According to PBE+D3(BJ), MoSSe (space group P6̄m2) (uniaxial strain ∥ [112̄0]: -1.5%, transverse dimensions constant) has a computed min. direct gap of 0.952 eV.
At the r2SCAN+rVV10 level, Mo3WSe8 (space group Pmm2) shows a computed min. direct gap of 1.174 eV.
At the LDA level, Sn₂S₃Se (space group Pmc2₁) (uniaxial strain ∥ [010]: +2%, transverse dimensions constant) shows a computed min. direct gap of 0.689 eV.
At the r2SCAN level, NbTaLi₂O₆ (space group P4/mmm) shows a computed min. direct gap of 2.537 eV.
At the LAK level, Al₃GaAs₄ (space group R3m) shows a computed min. direct gap of 2.200 eV. Measurements on Ga0.25Al0.75As (alloy, F-43m) find a smallest direct gap of 2.42 eV (300 K, Schottky barrier photoresponse).
According to GW (G₀W₀@PBE), Ba₂CsAsCl₂ (space group P6̄m2) (uniaxial strain ∥ [112̄0]: +2.25%) has a computed min. direct gap of 1.727 eV.
At the PBE0@PBE level, Zn₃S₂Se (space group Cm) shows a computed min. direct gap of 3.625 eV.
At the PBE0@PBE level, CuAu-ordered Ga2AsP (space group P-4m2) (-3% biaxial strain in the (001) plane) shows a computed min. direct gap of 2.774 eV. In experiments on GaP0.5As0.5 (alloy, F-43m), the smallest direct gap is 2.04 eV (polycrystal, 1e+17 carriers per cm³, 300 K, electroreflectance).
According to HSE06@PBE, Hf₂CaBaO₆ (space group P4/mmm) (in the unit cell of BaSrHf₂O₆) has a computed min. direct gap of 5.483 eV.
At the r2SCAN level, SnSi4C5 (space group P3m1) shows a computed min. direct gap of 2.894 eV.
According to HSE06@PBE, alpha-trigermanium tetranitride has a computed min. direct gap of 3.437 eV.
At the WC level, aluminium antimonide (AlSb) ((110)-plane biaxial strain: +1.5%) shows a computed min. direct gap of 0.921 eV. When unstrained AlSb (F-43m) is measured, the smallest direct gap is 2.27 eV (300 K).
According to GW (G₀W₀@LDA), aluminium nitride (AlN) ((0001)-plane biaxial strain: -1.6%) has a computed min. direct gap of 6.414 eV. As measured, unstrained AlN (hexagonal, P63mc) has a band gap of 6.0 eV.
According to r2SCAN, Hf2TiO6 (space group Immm) has a computed min. direct gap of 1.974 eV.
According to HSE06@PBE, HfZr3S2Se6 (space group Pm) has a computed min. direct gap of 1.000 eV.
At the PBE0@PBE level, Mg2C (space group Fm-3m) (-2.4% uniaxial strain along [001]) shows a computed min. direct gap of 2.990 eV.
According to r2SCAN, C₃Si (space group P3m1) (strained +1.2% in shear between [0001] and [11̄00]) has a computed min. direct gap of 3.471 eV.
According to HSE06@PBE, Ta₂LiKO₆ (space group R3) has a computed min. direct gap of 4.671 eV.
According to PBE0, ZnHgTe₂ (space group R3m) has a computed min. direct gap of 1.539 eV.
At the GW (G₀W₀@LDA) level, Al3P2As (space group P3m1) shows a computed min. direct gap of 2.860 eV.
At the HSE06 level, PdYKO₃ (space group Imm2) shows a computed min. direct gap of 2.669 eV.
According to SCAN, SnSi6Ge7 (space group R3) has a computed min. direct gap of 1.576 eV.
At the HSE06@PBE level, HfSn2S6 (space group C2/m) shows a computed min. direct gap of 1.790 eV.
According to LDA, ZrPCl (space group P-4m2) (at 1 GPa) has a computed min. direct gap of 0.592 eV.
At the GFN1-xTB (tight binding) level, Si₆Ge₅C (space group Cm) (strained +3.6% in shear between [001] and [010]) shows a computed min. direct gap of 0.146 eV.
According to PBEsol+D3, cubic perovskite lanthanum aluminium oxide has a computed min. direct gap of 3.513 eV. Experimentally, LaAlO3 (R-3c) has a band gap of 5.6 eV (single crystal, optical measurement).
At the TPSS level, tetragonal YLiO₂ shows a computed min. direct gap of 4.452 eV.
According to GFN1-xTB (tight binding), HfSi₃C₄ (space group P3m1) has a computed min. direct gap of 1.111 eV.
At the HSE06 level, SnGeSi₄ (space group P3m1) (uniaxial strain ∥ [11̄00]: +1.5%) shows a computed min. direct gap of 0.711 eV.
According to r2SCAN+rVV10, GaAl₄YN₆ (space group P3m1) has a computed min. direct gap of 2.968 eV.
At the PBE+D4 level, Al₃GaN₄ (space group Pm) ((010) in-plane biaxial strain of +2%, no out-of-plane cell relaxation) shows a computed min. direct gap of 3.149 eV. Measurements on Al3GaN4 (alloy, P63mc) find a band gap of 5.2 eV (film, doped, 295 K, photoluminescence).
According to PBE, TiHf₃O₈ (space group Amm2) has a computed min. direct gap of 2.893 eV.